According to GGA-PBEsol, Mn2Ag2AsS6 (space group C2/m) (spins alternating (100) planes) has a density of states within about 0.4 eV of the Fermi level of 0.500 states/eV per atom, a largest spin moment on one atom of 1.990 μB and an energy relative to the ferromagnetic start of -26.73 meV per Mn atom.

At the r²SCAN level, tetragonal Hf$_3$Co$_4$Ga (space group P4/mmm, tetragonal) (remark: doubtful) shows a volume of 14.8 Å³/atom.

At the DFT-LDA level, orthorhombic Ta$_3$Nb$_3$Pt$_2$ (space group Pmm2, orthorhombic) shows a formation energy of -0.44 eV/atom.

At the r2SCAN-L level, hexagonal Zr$_3$Co$_2$PdAl$_3$ (space group P$\bar{6}$2m, hexagonal) shows a density of states within about 0.2 eV of the Fermi level of 0.550 states/eV per atom.

At the HSEsol+SOC level, tetragonal CoGe$_2$ (space group P4$_2$/mnm, tetragonal) (+1% (001) biaxial strain) shows a calculated band gap of 0.00 eV. When unstrained CoGe2 (phase not stated) is measured, the band gap is 0 eV (metallic, no gap).

At the r²SCAN level, tetragonal Pb$_3$HgTe$_4$ (space group P4/mmm, tetragonal) shows a reflectance at 589 nm of 58.42 %, an extinction coefficient at 589 nm of 3.533, a refractive index at 193 nm of 1.398 and an extinction coefficient at 193 nm of 1.290.

According to MGGAC, Zr8SiC3 (space group R-3m) (at 12 GPa) has a density of states within about 0.4 eV of the Fermi level of 0.495 states/eV per atom.

At the r²SCAN level, SrCu3O4 (space group Cmmm) shows a formation energy of -1.33 eV/atom.

At the MS-B86bl level, Sc4SbTe3 (space group Cmmm) shows a density of states within about 0.4 eV of the Fermi level of 0.604 states/eV per atom.

At the DFT-LDA level, monoclinic W$_5$Ag$_3$ (space group C2/m, monoclinic) shows a density of states within about 0.2 eV of the Fermi level of 0.744 states/eV per atom.

According to r²SCAN, orthorhombic MgV$_2$O$_5$ (space group Cmcm, orthorhombic) (remark: doubtful) has a hole mass (harmonic mean over directions) of 5.483 m_e.

According to HSE, rhombohedral Sc$_2$Al$_3$BN$_6$ (space group R3, rhombohedral) (+2% (0001) biaxial strain) has a calculated smallest direct gap of 4.564 eV and a hole mass (harmonic mean over directions) of 1.035 m_e.

According to r²SCAN, ScRuCuSn (space group F-43m) (on the lattice of ScCoCuSn) has a density of states within about 0.2 eV of the Fermi level of 0.610 states/eV per atom, a mean Fermi velocity of 4.628 10⁵ m/s, a shear modulus (Hill average) of 51.28 GPa, a Young's modulus (Hill average) of 141.3 GPa, an elastic constant C11 of 223.6 GPa and an elastic constant C12 of 177.6 GPa.

At the GGA-PBEsol level, cubic SiO$_2$ (space group Fd$\bar{3}$m, cubic) (remark: without LO-TO splitting) shows a highest zone-center phonon frequency of 1189 cm-1. Experimentally, SiO2 (P42/mnm) has a highest zone-centre phonon of 966.2 cm⁻¹ (Raman).

According to r²SCAN, tetragonal K$_2$NaTiOF$_5$ (space group I4mm, tetragonal) has a volume of 14.3 Å³/atom.

According to TM, Hg3S2Se (space group P63mc) (at 2 GPa) has a volume of 26.1 Å³/atom.

According to DFT-LDA, orthorhombic Cr$_2$OSBr$_2$ (space group Pmmn, orthorhombic) has a net magnetic moment of 1.00 μB/atom.

At the MACE-MPA-0 (machine-learned potential) level, rhombohedral K$_5$AuAs$_2$ (space group R$\bar{3}$m, rhombohedral) shows a bulk modulus of 18 GPa.

According to r2SCAN+rVV10, trigonal Pt$_3$SSe$_2$Te$_3$ (space group P3m1, trigonal) has a density of states within about 0.2 eV of the Fermi level of 0.269 states/eV per atom.

According to HSE, monoclinic Cd$_2$Ge$_2$PAs$_3$ (space group C2, monoclinic) has a calculated band gap of 0.75 eV.

According to GGA-PBEsol, monoclinic Mn$_{16}$GaGe (space group C2/m, monoclinic) has a bulk modulus of 266 GPa.

According to TASK, monoclinic Li$_2$GeSe$_3$ (space group Cc, monoclinic) (remark: doubtful) has a hole mass (harmonic mean over directions) of 0.793 m_e.

According to r2SCAN+rVV10, rhombohedral Y$_3$Co$_7$Ru$_2$ (space group R$\bar{3}$m, rhombohedral) (remark: doubtful: it includes the strain energy of another functional's geometry) has a formation energy of -0.10 eV/atom.

At the SevenNet-0 (machine-learned potential) level, In2Ga5N5Sb2 (space group R3m) shows a formation energy of -0.08 eV/atom.

At the HSE06+BSE level, orthorhombic SrPbHf$_2$O$_6$ (space group Imm2, orthorhombic) (-0.75% (100) biaxial strain) shows a reflectance at 589 nm of 16.85 % and a refractive index at 589 nm of 2.393.

At the r²SCAN level, monoclinic Cs$_2$Hg$_2$Br$_2$I$_3$Cl (space group Pm, monoclinic) (remark: doubtful) shows a hole mass (harmonic mean over directions) of 1.925 m_e.

According to GGA-PBEsol, trigonal RbNaPb$_2$Sb$_2$ (space group P3m1, trigonal) has an elastic constant C44 of 12.39 GPa, a Poisson's ratio (Hill average) of 0.281, a longitudinal speed of sound in a polycrystal of 2.430 km/s, a transverse speed of sound in a polycrystal of 1.340 km/s and an elastic Debye temperature of 135.1 K.

At the HSE level, rhombohedral CsLaSTe (space group R3m, rhombohedral) (-3.6% (0001) biaxial strain, out-of-plane dimension fixed) shows a calculated smallest direct gap of 2.521 eV, an energy relative to the unstrained cell of 25.63 meV/atom and a mean in-plane stress, positive in tension of -3.210 GPa.

According to DFT-LDA, tetragonal MnAl$_2$ (space group P4/mmm, tetragonal) (remark: doubtful) has a volume of 14.9 Å³/atom.

According to HSE, orthorhombic Ga$_2$Te$_3$ (space group Imm2, orthorhombic) has a calculated smallest direct gap of 1.161 eV.

At the GGA-PBEsol level, Co3AgAl3 (space group I4mm) (on the lattice of Co3AgCu3) shows a density of states within about 0.2 eV of the Fermi level of 0.557 states/eV per atom, a spin polarisation near the Fermi level of -36.41 % and a largest spin moment on one atom of 1.671 μB.

According to HSE, rhombohedral La$_2$Co$_2$Pb (space group R$\bar{3}$m, rhombohedral) has a formation energy of 0.23 eV/atom.